{"formula": "V4SrCs2O12", "sg": "P4/mmm, no. 123", "case": "at 3 GPa", "xc": "DFT (PBEsol)", "volume [Å³ per atom]": 17.4, "experiment": "V4SrCs2O12 (P4/mmm) at ambient pressure: volume = 18.40 Å³/atom (diffraction)"}